C14H16O4S (P-1, #2) / r²SCAN+rVV10 shifted to the HSE06 gap / direct absorption onset at α = 1 μm⁻¹: 4.35 eV / calculated absorption edge offset above E_g: 0.04 eV / direct absorption onset at α = 10 μm⁻¹: 4.69 eV / α at 589 nm (direct transitions only): 0.00 per μm / ideal solar cell efficiency η (thickness L = 0.5 μm, direct absorption): 0.0 %
InPtAg2 (P4/mmm, #123) / DFT-r2SCAN / 400–700 nm absorption cross section per volume of a sphere in water in the small-particle limit: 25 μm²/μm³ / 700–1350 nm absorption cross section per volume of a sphere in water in the small-particle limit: 3.6 μm²/μm³
LaSrTeSe (R3m, #160) / r²SCAN+rVV10 / atomic volume: 31.9 Å³ per atom
CrCs2IF6 (I4/mmm, #139) / r²SCAN+U / on-site magnetic moment m_Cr: 2.37 μB
Cu3Ni(OH)6Br2 (R-3m) / r²SCAN+U / 1s-projected electron count per H site in the occupied bands: 0.3 / DOS-weighted average of E − E_VBM over occupied H 1s states: -6.14 eV / 4p-projected electron count per Br site in the occupied bands: 5.6 / DOS-weighted average of E − E_VBM over occupied Br 4p states: -1.26 eV
La4SbSeS2 (P2/m, #10) / r²SCAN+rVV10 / bare conduction-electron plasma energy E_p: 3.02 eV / minimum principal-axis bare plasma energy ħω_p,min: 2.76 eV / lowest volume plasmon energy E_p: 11.31 eV / solar absorptance of an opaque sample: 55 % / visible light transmittance of a 10 nm film: 64 % / energy width ΔE of the hyperbolic window: 0.00 eV
ZnSiAsP (Cc, #9) / DFT-r2SCAN / 3d-projected electron count per Zn site in the occupied bands: 10 / DOS-weighted average of E − E_VBM over occupied Zn 3d states: -6.91 eV / 3p-projected electron count per Si site in the occupied bands: 2.4 / 4s-projected electron count per As site in the occupied bands: 1.6 / DOS-weighted average of E − E_VBM over occupied As 4s states: -10.95 eV / 4p-projected electron count per As site in the occupied bands: 4.0
PuCa2RbCl8 (P2/m, #10) / r²SCAN+U / magnitude of the Ca quadrupole coupling constant: 1.42 MHz / highest nuclear quadrupole resonance frequency of calcium: 0.295 MHz
Pt4GaBi5 (C2/m) / DFT-r2SCAN / Pt 5d projected DOS at the Fermi level (states/eV per Pt atom): 0.23 / Ga 4s projected DOS at the Fermi level (states/eV per Ga atom): 0.089 / Ga 4p projected DOS at the Fermi level (states/eV per Ga atom): 0.24 / Bi 6s projected DOS at the Fermi level (states/eV per Bi atom): 0.033 / Bi 6p projected DOS at the Fermi level (states/eV per Bi atom): 0.48
C15 Laves phase CeMg2 (Fd-3m) / DFT-r2SCAN / ε_2 at 3 eV excluding the intraband (Drude) term: 8.3 / ε_2 at 5 eV excluding the intraband (Drude) term: 7.8
Al3Ca2Ge (R-3m, #166) / DFT-r2SCAN / atomic volume: 20.7 Å³ per atom
Tl2Ag2USe4 (C2/m) / r²SCAN+rVV10 / atomic volume: 25.9 Å³ per atom [measured: volume 25.67 Å³/atom (100 K, diffraction)]
PtNi6Ca3C2 (R-3m, #166) / DFT-r2SCAN / ε_1 at 633 nm: -0.16 / imaginary part of the dielectric function at 633 nm: 19
TaZr2TlO8 (Cmmm, #65) / DFT-r2SCAN / mean net atomic charge of Tl from Bader analysis: 1.72 e / mean net atomic charge of Zr from Bader analysis: 2.72 e / mean net atomic charge of Ta from Bader analysis: 3.07 e / mean net atomic charge of O from Bader analysis: -1.28 e
AuNa3H4 (Pmn2_1, #31) / DFT-r2SCAN / hole eff. mass (c direction): 0.34 m_0 / m_h* (∥ a): 3.3 m_0 / b-axis hole effective mass: 4.2 m_0
C24H22Na2O12P4 (P-1, #2) / r²SCAN+rVV10 / electron effective mass m_e* at 2° from a: 2.0 m_0
ZnAuScCa (P4mm, #99) / DFT-r2SCAN / calculated band gap with SOC: 0.00 eV
V2Mo3 (R-3m) / DFT-r2SCAN (remark: metallic, and in good metals electrons carry most of the heat) / Wiedemann–Franz estimate of κ_e at T = 300 K: 99 W/(m K) / bulk-to-shear modulus ratio: 2.67 / v_l: 6.41 km/s / v_t: 3.21 km/s / average sound velocity: 3.60 km/s / characteristic Debye temperature Θ: 438 K / minimum lattice contribution to the thermal conductivity: 1.2 W/(m K)
CoPb2TeO6 (R-3, #148) / DFT-HSE06 / maximum absolute local magnetic moment on Co (atomic-sphere integration): 2.64 μB [measured: CoPb2TeO6 (monoclinic ordered double perovskite, P21/c): ordered moment 2.43 μB (for Co, 5 K, neutron powder diffraction)]
ordered Na0.5Li1.5NpS3 (C2/m, #12) / DFT-r2SCAN / energy separation to the next valence band of the same spin: 0.00 eV
Ni2CaO4 (Cmcm, #63) / DFT-HSE06 / calculated E_g: 0.00 eV
Ga2Rh5Ge (Pbam, #55) / DFT-r2SCAN / formation energy from the elements: -0.57 eV/atom
Sn3P4 (R-3m, #166) / r²SCAN+rVV10 / plasma energy ħω_p: 2.50 eV / root-mean-square Fermi velocity: 5.13 ×10⁵ m/s / ρ·λ: 42.8 ×10⁻¹⁶ Ω m² / ω_p,min: 2.44 eV / maximum Drude plasma frequency: 2.60 eV / ρ × λ (best axis): 38.6 ×10⁻¹⁶ Ω m²
Ba3In7Sn4 (C2/m), 119Sn Mössbauer spectrum / DFT-r2SCAN / ⟨δ⟩ relative to CaSnO3 or SnO2: 2.24 mm/s
GaRu2CaC (Cmcm, #63) / DFT-r2SCAN / ε_2 at 3 eV excluding the intraband (Drude) term: 13 / ε_2 at 5 eV excluding the intraband (Drude) term: 6.2
Ag2Rh2La3Si4 (Immm, #71) / DFT-r2SCAN / atomic volume: 20.6 Å³ per atom
Fe17Ce2H3 (R-3m, #166) / DFT-r2SCAN / atomic volume: 12.2 Å³ per atom
Ti5MgS10 (P-1, #2) / DFT-r2SCAN / incompressibility: 50 GPa
Sn2Fr3Br7 (I4/mmm, #139) / r²SCAN+rVV10 shifted to the HSE06 gap / ordinary refractive index at 589 nm: 2.59 / n_c(589 nm): 2.35
WFr2OCl5 (I4mm, #107) / r²SCAN+U+rVV10 / absolute value of the spin moment μ_S at the W site (SOC included): 0.32 μB
Mg2Pd4SnSb (R-3m) / DFT-r2SCAN / ε_1 at 633 nm: -0.20 / imaginary part of the dielectric function at 633 nm: 3.5
Ti3Ir3Al2 (R3m) / DFT-r2SCAN / spin-orbit-corrected cohesive energy E_coh: 5.99 eV/atom